* PtAsCu6 [Fm-3m]: WC density of states at the Fermi level 0.384 states/eV per atom
* monoclinic Au2InGaO4 [C2/m]: rVV10+SOC density of states within about 0.2 eV of the Fermi level 0.155 states/eV per atom
* trigonal Pd2AlSi2 [P-3m1]: MACE-MPA-0 (machine-learned potential) volume 16 Å³ per atom
* orthorhombic NiSi [Pmmn], +1.2% biaxial strain in the (010) plane: LDA lowest optical phonon at the zone centre (negative if imaginary) 180.2 cm⁻¹
* Fe2PBr [R-3m], at 6 GPa: revTPSS mean Fermi velocity 1.967 10⁵ m/s, largest spin moment on one atom 0.990 μB
* tetragonal TiWO5 [I4mm]: LDA (remark: doubtful: it includes the strain energy of another functional's geometry) energy of formation -2.7 eV per atom
* KInSTe [Pmm2]: PBEsol density of states within about 0.2 eV of the Fermi level 0.061 states/eV per atom
* tetragonal RuCoAl2 [P4/mmm]: PBE energy of formation -0.6 eV per atom
* rhombohedral InB2P3 [R3]: PET-MAD-S 1.6 (machine-learned potential) bulk modulus 92 GPa
* cubic HgTe [F-43m]: LDA (VWN) calculated band gap 0.0 eV [experimental value: band gap = 0 eV (a semimetal, at an unstated temperature)]
* cubic NaF [F-43m]: LDA calculated smallest direct gap 5.495 eV [experimental value: NaF (Fm-3m): band gap = 11.5 eV (approximate value)]
* B1 CdO, +1.6% uniaxial strain along [110], other dimensions held: PET-OMat-S (machine-learned potential) energy relative to the unstrained cell 1.933 meV/atom, uniaxial stress, positive in tension 2.783 GPa
* trigonal MgCo3O4 [P3m1]: PET-OMat-S (machine-learned potential) elastic constant C44 25.25 GPa
* LaOBiS2, two-dimensional crystal, +1.6% biaxial strain in its plane: HSE06@PBE calculated band gap 1.4 eV
* hcp Hf [P63/mmc], +1.5% biaxial strain in the (10-10) plane: PET-OMAD-S (machine-learned potential) lowest optical phonon at the zone centre (negative if imaginary) 72.88 cm⁻¹
* ScInGa2O6 [P-3m1], -2% biaxial strain in the (0001) plane: PBEsol calculated band gap 2.3 eV
* trigonal CuIn [P-3m1]: r2SCAN calculated band gap 0.0 eV
* orthorhombic MgCdHg3Te5 [Imm2]: PBEsol energy of formation -0.3 eV per atom
* monoclinic InLiMoO4 [Cm]: r2SCAN (remark: doubtful: it includes the strain energy of another functional's geometry) energy of formation -1.9 eV per atom
* SnTiSe4, two-dimensional crystal, on the lattice of SnGeSe4: LDA work function 5.8 eV
* tetragonal SiGe5N8 [I-4], +2% biaxial strain in the (001) plane: PBE calculated band gap 1.7 eV
* beta′-TaRu, +2.4% uniaxial strain along [100]: PET-OMAD-S (machine-learned potential) energy relative to the unstrained cell 5.094 meV/atom, uniaxial stress, positive in tension 3.928 GPa
* ScInN2 [R-3m], +3.6% biaxial strain in the (0001) plane, other dimensions held: PBEsol lowest optical phonon at the zone centre (negative if imaginary) 105.3 cm⁻¹
* hexagonal RuNiGe [P6_3/mmc]: PBE volume 13 Å³ per atom